Computed values

When Li5Fe2Si2O9 [#2] is calculated with r²SCAN+U, the largest atomic moment is 3.63 μB and the lead of parallel spins over the best other order is -57.3 meV per magnetic atom.

When Rh2CoSb [#139] is calculated with r2SCAN, the largest atomic moment is 1.98 μB, the magnetisation is 0.44 T, the size of the spin polarisation at Fermi level is 5 % and the lead of parallel spins over the best other order is 110 meV per magnetic atom. As measured, it has an ordered moment of 2.24 μB (tetragonal D022 Heusler, single crystal, for Co, 10 K, single-crystal neutron diffraction) and a saturation moment per atom of 0.65 μB (tetragonal D0_22 Heusler, single crystal, 2 K, magnetometry).

We ran PBE on Mg2ZnNiO4 [#123] and found that its largest atomic moment is 1.36 μB, its magnetisation is 0.00 T and its lead of parallel spins over the best other order is -319 meV per magnetic atom.

We ran r2SCAN on FeO(OH) [#160] and found that its largest atomic moment is 3.88 μB, its magnetisation is 0.80 T and its lead of parallel spins over the best other order is -239 meV per magnetic atom. Measurements on FeO(OH) (goethite, Pnma) find an ordered moment of 3.8 μB (for Fe) and a saturation magnetisation of 0.0025 T (weak parasitic ferromagnetism, approximate).

We ran r2SCAN on FePtO4 [#13] and found that its largest atomic moment is 3.27 μB, its magnetisation is 0.00 T, its size of the spin polarisation at Fermi level is 0.0 % and its lead of parallel spins over the best other order is -17 meV per magnetic atom.

We ran r2SCAN on ScCr3S6 [#146] and found that its largest atomic moment is 2.81 μB, its magnetisation is 0.58 T and its lead of parallel spins over the best other order is 16 meV per magnetic atom.

When NaFeO2 [#122] is calculated with HSE06, the largest atomic moment is 3.73 μB, the magnetisation is 0.00 T and the lead of parallel spins over the best other order is -284 meV per magnetic atom. In the lab, NaFeO2 (R-3m) shows a saturation moment per atom of 1.25 μB (in a saturating field, pulsed-field magnetization to 25 T). In the lab, NaFeO2 (β, Pna21) shows an ordered moment of 4.2 μB (for Fe, 290 K).

We ran r2SCAN on Sr2NiTeO6 [#87] and found that its largest atomic moment is 1.65 μB, its magnetisation is 0.00 T and its lead of parallel spins over the best other order is -34 meV per magnetic atom.